Computed values

Formula; Symmetry; Functional; Volume [Å3/atom]; experiment
K2CdTe; Fm-3m; r2SCAN+rVV10; 35; -
Cs2KSiF7; P4/mbm; r2SCAN+rVV10; 18; -
Ba2CoNbO6; I4/mmm; r²SCAN; 13; -
ZnO; P31m; HSE06; 13; ZnO (P63mc): volume = 11.90 Å³/atom (298 K, diffraction)
SmGaN; P4/nmm; r²SCAN; 16; -
Ra4Nb6O13; I4/mmm; r²SCAN; 15; -
orthorhombic germanium monosulfide; Pnma; r²SCAN; 22; volume = 20.54 Å³/atom (diffraction)
KHf2N3; P63/mmc; r²SCAN; 14; -
Zr4Ru3Ag2; I4/mmm; r²SCAN; 18; -
CsCl-type HfNi; -; r²SCAN; 16; -
RbSc6N3S4; P-3m1; r²SCAN; 16; -
Ta2Ga3Ge; Amm2; r²SCAN; 16; -